First-principles data

LiFeP (P4/nmm), at 1.5 GPa by r²SCAN => a 3.656 Å, length of lattice vector c 5.784 Å, density 4.027 g/cc, average nearest-neighbor distance ⟨d<sub>NN</sub>⟩ 2.316 Å, ⟨d⟩ from the Li site to its 18 NNs 3.036 Å [lab value: LiFeP (P4/nmm) at ambient pressure: a = 3.692, c = 6.031 Å (powder X-ray diffraction)]